r2SCANh gives NaV3O7 (space group Pnma) a calculated band gap of 1.66 eV. HSE06 predicts that Ba4AsBr5 (space group Immm) has a calculated band gap of 2.20 eV. HSE06 gives titania-II a calculated band gap of 4.20 eV. In the lab, TiO2 (Pbcn) shows an optical gap of 3.18 eV (nanostructure, roughly, taken as an indirect gap, at an unstated temperature, by EELS and diffuse reflectance, on a nanocrystalline powder). HSE06 gives Nd2Ta2O7Cl2 (space group C2/m) (remark: 4f levels left out) a calculated band gap of 4.68 eV. HSE06 predicts that CaReN3 (space group C2/c) has a calculated band gap of 2.84 eV. HSE06+D3 gives HgSn7(SCN)8F8 (space group Cm) a calculated band gap of 2.55 eV. r2SCAN predicts that BaCu3Si2 (space group Cmcm) has a calculated band gap of 0.00 eV. r2SCAN predicts that MnPd2Cd (space group I4/mmm) has a calculated band gap of 0.00 eV. HSE06 predicts that Li2HfTeO6 (space group R3) has a calculated band gap of 5.11 eV. When Li2HfTeO6 (R3) is measured, the band gap is 3.98 eV (powder). HSE06 predicts that ordered ZnTe0.125Se0.875 (space group F-43m) has a calculated band gap of 2.18 eV. HSE06 predicts that lead tetraborate (space group Pmn2_1) has a calculated band gap of 5.62 eV. r2SCAN+U gives Na2FeAlSi4O12 (space group C2) a calculated band gap of 3.19 eV. DD-r2SCANH with spin-orbit coupling predicts that cubic zirconium molybdate (space group P2_13) has a calculated band gap of 6.16 eV. HSE06 gives ZnGa2SnN4 (space group I-42m) a calculated band gap of 1.90 eV. DD-RSH-CAM with spin-orbit coupling predicts that ordered MoSe0.5S1.5 (space group P6_3/mmc) has a calculated band gap of 1.38 eV. Experiment gives MoSe0.5S1.5 (alloy, P63/mmc) an optical gap of 1.79 eV (1 layer, photoluminescence). HSE06 gives chromyl fluoride (space group P2_1/c) a calculated band gap of 4.21 eV. HSE06 gives CuZn35O36 (space group P3m1) a calculated band gap of 2.44 eV. B3LYP predicts that Cu8Al7O13(BO3) (space group R3m) (no spin) has a calculated band gap of 2.87 eV. r2SCAN+rVV10 gives AgIn24As7Se24 (space group P1) a calculated band gap of 0.62 eV. HSE06 gives BaMg(BO3)F (space group P-6) a calculated band gap of 5.97 eV. DD-r2SCANH with spin-orbit coupling predicts that RbV3O8 (space group P21/m) has a calculated band gap of 4.37 eV. evGW0 gives Sr3(BO3)As (space group P6_3/mmc) a calculated band gap of 3.59 eV. r2SCANh predicts that TiZn8Ge3Si4P16 (space group I-4) has a calculated band gap of 1.73 eV. HSE06 gives CdZn4Se4S (space group Imm2) a calculated band gap of 2.36 eV.